HfSn₃O₈ [Cmmm] (-0.5% biaxial strain parallel to (001)) was studied in PBE, where its a equals 6.802 Å, its unit-cell parameter b equals 6.822 Å, its cell length c equals 6.505 Å, its mass density equals 7.290 g cm⁻³, its mean NN distance equals 2.083 Å and its shortest Sn–neighbor distance in the first coordination shell equals 2.081 Å. ordered Si₀.₇₅Ge₀.₂₅O₂ [Pmmm] was studied in r²SCAN, where its longest center-to-vertex distance in the O coordination polyhedron equals 1.887 Å. ordered Cd₀.₇₅Zn₀.₂₅S [Cm] (-1.2% [100] uniaxial strain) was studied in Stillinger-Weber (force field), where its strain-induced change in total energy equals 1.029 meV per atom and its axial stress under uniaxial loading (tensile positive) equals -1.158 GPa. Within rev-vdW-DF2, ordered W₀.₅Mo₀.₅Te₂ [P6̄m2] (under 2 GPa) is found to have a calculated smallest valence-to-conduction band gap at the same k-point of 0.947 eV. Pb₃GeS₄ [P4/mmm] was studied in LDA, where its ΔEf equals -0.51 eV/atom. Within PBE, Mn₃Co₆In₂Sb [P3̄m1] is found to have a mass density of 8.986 g cm⁻³, a mean NN distance of 2.560 Å, an a of 4.231 Å, a cell length c of 10.37 Å and an average nearest-neighbor distance at the 8-coordinate In site of 2.604 Å. Within PBEsol, TlTi₅S₈ [C2/m] (-1.2% biaxial strain parallel to (001)) is found to have a cell volume per atom of 17.6 Å3/atom. Within PBE, AgLiTa₂O₆ [R3] is found to have a conduction-band effective mass of 1.02 mₑ. YSc2In2N5 [Imm2] was studied in r²SCAN+rVV10+SOC, where its ΔEf equals -1.27 eV/atom. Within PET-OMAD-S (machine-learned potential), a 2D form of GeSe (keeping the GeTe lattice) is found to have a lowest q = 0 optical phonon frequency ν_opt (minus sign if imaginary) of 32.45 cm^-1. Within LDA, ordered InP₀.₄As₀.₄Sb₀.₂ [I4̄m2] is found to have a cell volume per atom of 27.5 Å3/atom. Within LDA, MnP-type PtGe [Pnma] is found to have an electronic DOS in a window of about ±0.2 eV centered on the Fermi energy of 0.259 states/eV per atom. cubic KNbO₃ (+2% biaxial strain parallel to (001)) was studied in PBE, where its calculated smallest valence-to-conduction band gap at the same k-point equals 2.128 eV. Within PBE, CsCu₂Cl₃ [Cmcm] (keeping the CsCu₂Br₃ lattice) is found to have a calculated smallest valence-to-conduction band gap at the same k-point of 1.801 eV. A 2D form of SbI₃ (in-plane strain: -1.6%, biaxial) was studied in PBEsol, where its strain-induced change in total energy equals 2.011 meV per atom and its average in-plane stress (tensile positive) equals -0.309 N/m. Sr2ZrSnO6 [P4/m] (-1% biaxial strain in the (001) plane) was studied in PBEsol, where its (001) out-of-plane strain equals 0.607 %. Within r²SCAN, Sc₄Mn₇Al [P3̄m1] (-3% [112̄0] uniaxial strain) is found to have a cell volume per atom of 14.0 Å3/atom. In the lab, YInO3 (P63cm) shows a volume of 13.86 Å³/atom (diffraction). YInO3 [R32] was studied in LDA, where its cell volume per atom equals 13.4 Å3/atom. Within PBE, NiAg [R3̄m] is found to have a Fermi velocity averaged over the Fermi surface of 3.044 10⁵ m/s and a largest local spin magnetic moment μ_spin of 0.244 Bohr magnetons. Sb₂STe₂ [R3m] (under 6 GPa) was studied in PET-OMat-S+D3(BJ) (machine-learned potential), where its lowest q = 0 optical phonon frequency ν_opt (minus sign if imaginary) equals 70.09 cm^-1. Within r²SCAN, ordered Hf₀.₅Zr₀.₅O₂ [Pmn2₁] (under 20 GPa) is found to have an a of 3.178 Å, a unit-cell parameter b of 9.451 Å, a cell length c of 4.610 Å, a mass density of 8.003 g cm⁻³ and a mean NN distance of 2.032 Å. Within PBEsol, ordered Si₀.₅Ge₀.₅ [C2/c] (under 1.5 GPa) is found to have a hole effective mass (harmonic mean over directions) of 0.153 mₑ. Within CHGNet 0.3.0 (machine-learned potential), HfVO₄ [P4/mmm] (under 12 GPa) is found to have a cell volume per atom of 9.6 Å3/atom. δ1-MoN was studied in revTPSS, where its electronic DOS in a window of about ±0.2 eV centered on the Fermi energy equals 0.546 states/eV per atom and its Fermi velocity averaged over the Fermi surface equals 6.309 10⁵ m/s.